Fe2OSe in Cmmm, As substituting for O, 1 in 8 / DFT (PBEsol) / density of states within about 0.4 eV of the Fermi level: 0.896 states/eV per atom / net spin moment of the cell: 0.003 μB / largest spin moment on one atom: 2.605 μB
MoSTe in Cm, sheet, 1 layer / PBE+D3(BJ) / formation energy: -0.51 eV per atom
α-quartz-type beryllium fluoride (0001), 10.4 Å thick / PET-OMat-S (machine-learned potential) / surface energy: 0.83 J/m²
NbC (niobium monocarbide) in F-43m, (110) facet, 10.2 Å thick / DFT (PBEsol) / density of states within about 0.2 eV of the Fermi level: 0.477 states/eV per atom
potassium rubidium chloride K2RbCl3 in I4/mmm, (110) facet, 12.7 Å thick / DFT (PBEsol) / calculated smallest direct gap: 4.907 eV
Cs2PtI6 (cesium platinum iodide) in Fm-3m / hybrid DFT (HSE06) / calculated band gap: 1.26 eV; vs measured: optical gap 1.3 eV (powder, UV-vis-NIR with integrating sphere)
BaSr4 in R-3m, neutral Sr vacancy (next to 3 Ba and 9 Sr), 35-atom cell / LAK / density of states within about 0.4 eV of the Fermi level: 1.209 states/eV per atom
Ti-Mo compound TiMo in Cmmm, (100) facet, 9.5 Å thick / DFT-LDA (remark: doubtful: it includes the strain energy of another functional's geometry) / surface energy: 2.85 J/m²
2H-aluminum nitride, point defect v_N^0, 36-atom host supercell, Al-rich regime / SCAN (remark: doubtful: it includes the strain energy of another functional's geometry) / formation energy: 3.48 eV
MgSiO3 (magnesium metasilicate), (100) slab, ~10 Å thick, indexed on the ordered crystal's axes, outermost Si replaced by Ti / DFT (PBEsol) / electron affinity: 3.85 eV
zirconium tin sulfide ZrSn2S6 in C2/m, atomically thin sheet, 2L / rev-vdW-DF2 / calculated band gap: 0.79 eV
Au2Cs2I3Br3 in Fmm2 / DFT (r2SCAN) (remark: doubtful: it includes the strain energy of another functional's geometry) / energy of mixing from CsAuBr3 and CsAuI3 in the I4/mmm structure: -0.091 meV/atom
MoN in P63/mmc, neutral Mo vacancy (site 1 of 2), 32-atom cell / DFT (PBEsol) (remark: doubtful: the average over energy may be far from the value at the Fermi level itself, and can even change the other way) / density of states within about 0.4 eV of the Fermi level: 0.385 states/eV per atom
magnesium cadmium zinc oxide MgCd3Zn4O8 in Cm, point defect Cd_i^0, 32-atom supercell, elemental reference states / PET-OMat-S+D3(BJ) (machine-learned potential) / formation energy: 3.27 eV
WC-type molybdenum monocarbide (11-20), 4.4 Å thick / DFT-LDA / work function: 4.54 eV; vs measured: MoC (phase not stated): work function 3.8 eV
gallium aluminum indium arsenide Ga8AlInAs10 in P-4 / DFT (PBEsol) / hole mass (harmonic mean over directions): 0.072 m_e / energy of mixing from Ga4AlAs5 and Ga4InAs5 in the I-4 structure: 1.804 meV/atom